Computed values

According to r²SCAN+rVV10, rhombohedral Mn₂O₃ in R-3, rhombohedral has a largest atomic moment of 3.89 μB, a magnetisation of 0.00 T and a lead of parallel spins over the best other order of -86 meV per magnetic atom. Measurements on Mn2O3 (Pbca) find an ordered moment of 3.1 μB (for Mn, 2 K, neutron powder diffraction).
At the r²SCAN+U level, orthorhombic Fe₃VO₆ in Pna2₁, orthorhombic shows a largest atomic moment of 3.91 μB, a magnetisation of 0.00 T and a lead of parallel spins over the best other order of -198 meV per magnetic atom.
At the r²SCAN+U level, monoclinic CrV₂O₆ in Pc, monoclinic shows a largest atomic moment of 2.33 μB, a magnetisation of 0.52 T and a lead of parallel spins over the best other order of 1.2 meV per magnetic atom.
At the r²SCAN+U+rVV10 level, trigonal RbVMoBr₆ in P3m1, trigonal shows a largest atomic moment of 2.51 μB, a magnetisation of 0.00 T and a lead of parallel spins over the best other order of -120 meV per magnetic atom.
According to PBE, triclinic Li₅Mn₃Al₂O₁₀ in P-1, triclinic has a largest atomic moment of 3.08 μB, a magnetisation of 0.00 T and a lead of parallel spins over the best other order of -92 meV per magnetic atom.
At the r2SCAN level, Y2MnCo3 in C2/m shows a largest atomic moment of 3.35 μB, a magnetisation of 0.76 T, a size of the spin polarisation at Fermi level of 36 % and a lead of parallel spins over the best other order of 78 meV per magnetic atom.
According to r²SCAN+U+rVV10, orthorhombic Tl₂CuMnCl₆ in Cmmm, orthorhombic has a largest atomic moment of 4.30 μB, a magnetisation of 0.20 T, a size of the spin polarisation at Fermi level of 100 % and a lead of parallel spins over the best other order of 66 meV per magnetic atom.
According to r2SCAN, orthorhombic Cr₃BC in Cmcm, orthorhombic has a largest atomic moment of 1.04 μB, a magnetisation of 0.00 T, a size of the spin polarisation at Fermi level of 0.0 % and a lead of parallel spins over the best other order of -34 meV per magnetic atom.
According to r2SCAN, orthorhombic Cr₂CoB₂ in Immm, orthorhombic has a largest atomic moment of 1.34 μB, a magnetisation of 0.00 T, a size of the spin polarisation at Fermi level of 0.0 % and a lead of parallel spins over the best other order of -44 meV per magnetic atom.
According to r²SCAN+U, monoclinic Na₂CrTiO₄ in C2/m, monoclinic (remark: the magnetic order is undecided) has a largest atomic moment of 2.44 μB, a magnetisation of 0.28 T and a lead of parallel spins over the best other order of -26 meV per magnetic atom.
At the r²SCAN+U level, 2H-BaMnO₃ in P6₃/mmc, hexagonal shows a largest atomic moment of 2.54 μB, a magnetisation of 0.00 T and a lead of parallel spins over the best other order of -106.4 meV per magnetic atom. Experiment gives BaMnO3 (P63/mmc) an ordered moment of 1.31 μB (for Mn, 1.7 K, neutron powder diffraction).
According to r²SCAN+rVV10, monoclinic FeC₇I₂ in P2, monoclinic has a largest atomic moment of 3.44 μB, a magnetisation of 0.00 T, a size of the spin polarisation at Fermi level of 0.0 % and a lead of parallel spins over the best other order of -33 meV per magnetic atom.